First-principles data

Crystal  Space group  Case  Method  Remark  Result  experiment
In2GeSTe2(110) surface  I4mm  11.8-Å-thick slab  vdW-DF2  doubtful  density of states N(E) averaged over approximately E_F ± 0.2 eV 0.303 states/eV per atom  -
Sn3Sr9O2  P-3m1  Sb incorporated on the Sn sublattice (Sb_Sn) (site 2 of 2), on 1 of 6 sublattice sites  vdW-DF2  doubtful: it includes the strain energy of another functional's geometry  substitution energy E_sub -0.36 eV  -
Mg2RhBiO6  R3  -  GGA-PBEsol  -  computed largest eigenvalue gap in the neighborhood of the Fermi level 0.647 eV; computed E_gap (HOMO-LUMO) 0.000 eV  -
AlPt6Sc  P4/mmm  neutral B interstitial (B_i), 32-atom supercell, elemental reference states  SCAN+rVV10  doubtful: it includes the strain energy of another functional's geometry  defect formation energy -0.59 eV  -
Te(010) surface  P212121  4.2-Å-thick slab  GGA-PBEsol  -  surface energy per unit area 0.14 J/m2  -
NbGaO4  P2/c  -  GGA-PBEsol  -  Debye temperature Θ_D from the average sound velocity 553.6 K  -
Ga6AlP6As  R3m  In substituting for Ga (site 3 of 6), 1 in 18  PBEsol+D3  doubtful: it includes the strain energy of another functional's geometry  substitution energy E_sub 0.38 eV  -
NiGe  P213  -  r²SCAN  -  V/N 12.7 A^3/atom  NiGe (Pnma): volume 13.40 Å³/atom (diffraction)
MnRb2F5  P4/mmm  -  GGA-PBEsol  -  a-axis lattice constant 6.001 angstrom; lattice parameter c 4.155 angstrom  a = 6.103, c = 4.14 Å (tetragonal, 298 K, X-ray diffraction)
ZrHf3Mg3(0001) surface  P63/m  4.9-Å-thick slab  r²SCAN+SOC  -  surface energy per unit area 1.30 J/m2  -
Mo2Ti2N3(100) surface  I4/mmm  4.2-Å-thick slab  r²SCAN  -  density of states N(E) averaged over approximately E_F ± 0.2 eV 0.676 states/eV per atom  -
AlZn2La3(110) surface  P4/mmm  7.8-Å-thick slab  PET-OMat-S (machine-learned potential)  -  surface energy per unit area 0.73 J/m2  -
Al6InSb7  R3m  neutral Al monovacancy (V_Al) (site 6 of 6), calculated in a cell of 42 atoms  DD-PBE0  -  computed E_gap (HOMO-LUMO) 0.000 eV  -
Co3Se4O10Cl2  C2/m  Ga substituting for Co (site 1 of 2), 1 in 6  vdW-DF2  -  largest local spin magnetic moment μ_spin 2.488 μ_B  -
Ba3RuPd4Au4  P2  -  PET-OMat-S (machine-learned potential)  -  V/N 22.1 A^3/atom  -
ZrScSe  P4/nmm  -  r²SCAN  -  V/N 21.8 A^3/atom  -
BiLa4As2Se  P2/m  neutral As monovacancy (V_As) (site 1 of 2), calculated in a cell of 32 atoms  GGA-PBEsol  -  density of states N(E) averaged over approximately E_F ± 0.4 eV 0.452 states/eV per atom  -
IrNi2Sb6  P-31m  Co substituting for Ni, 1 in 6  HSE  -  density of states N(E) averaged over approximately E_F ± 0.4 eV 0.292 states/eV per atom  -
Nb2MoTa9C6  P3m1  dopants far apart  HSE  -  density of states N(E) averaged over approximately E_F ± 0.4 eV 0.259 states/eV per atom  -
In4AlAsSb4  P1  Mg substituting for In (site 2 of 4), 1 in 12  GGA-PBEsol  -  computed E_gap (HOMO-LUMO) 0.000 eV  -
ordered AlAs0.2Sb0.8(100) surface  Imm2  4.3-Å-thick slab  HSE12s+SOC  -  computed energy band gap 2.03 eV  -
Al6CoRh3Ru2  I4/mmm  neutral Ru-on-Al antisite defect (Ru_Al) (next to 2 Co, 4 Rh and 2 Ru), calculated in a cell of 24 atoms  HSE  doubtful  total magnetization of the cell 4.429 μ_B  -
HgGeS  P3m1  -  GGA-PBEsol  without LO-TO splitting  highest phonon wavenumber at q = 0 (without LO–TO splitting) 374 cm⁻¹  -
HfSSe  -  neutral Hf monovacancy (V_Hf) (next to 2 S and 4 Se) in a sheet, calculated in a cell of 36 atoms  HISS+SOC  -  E_vac − E_VBM 6.92 eV  -
RhY3O7  C2221  -  GGA-PBEsol  -  density of states N(E) averaged over approximately E_F ± 0.4 eV 0.385 states/eV per atom; largest local spin magnetic moment μ_spin 1.052 μ_B  -
Pt3RuSr2Ge4  P-4m2  neutral Pt monovacancy (V_Pt) (5-fold site), calculated in a cell of 30 atoms  r²SCAN  -  mean outward displacement of first-shell atoms from the defect site -0.110 angstrom; maximum host-atom displacement Δr_max 0.184 angstrom  -
CuLaO3(110) surface  Pbcm  7.6-Å-thick slab  GGA-PBEsol  -  surface energy per unit area 1.03 J/m2  -
Au3Ni4(100) surface  I4/mmm  6.9-Å-thick slab  HSE  -  computed energy band gap 0.00 eV  -
ordered Hg0.5Zn0.5Te(100) surface  Pna21  7.7-Å-thick slab  HISS  -  computed direct band gap 2.124 eV  -
WBa3O6  C2/m  -  HSE  -  a-axis lattice constant 10.52 angstrom; b lattice parameter 6.113 angstrom; lattice parameter c 6.286 angstrom; crystal density 6.814 g cm⁻³; average nearest-neighbor distance 2.142 angstrom; conventional-cell β 123.5 °  -
BiBaS2F(101) surface  P4/nmm  11.8-Å-thick slab  HSE  -  electron affinity (EA) 3.73 eV  -
AlPtSc(001) surface  Pnma  3.8-Å-thick slab  optPBE-vdW  -  vacuum work function 3.38 eV  -